Task: estimate the DFT (PBEsol) result for monoclinic CdHg3Se2Te2 [#6].
Answer: average volume per atom 31.6 A^3/atom

Task: estimate the PBE+rVV10L result for orthorhombic Sb2PClI2 [#26] (constrained to the Sb2AsClI2 lattice).
Answer: calculated smallest valence-to-conduction band gap at the same k-point 0.671 eV

Q: What does DFT (PBEsol) give for sphalerite-type CdTe ([111] axis strained by +1%, remaining dimensions unchanged) (remark: doubtful)?
A: The mean clamped-ion dielectric constant is 9.670 and the static refractive index n(0) averaged over directions is 3.110.
Measurements on unstrained CdTe (F-43m) find an electronic permittivity of 7.21 and a refractive index of 2.6 (approximate).

Q: What does optB88-vdW give for In2GaAsSb2 [P3m1] (remark: without LO-TO splitting)?
A: The highest Γ-point phonon frequency is 206 1/cm.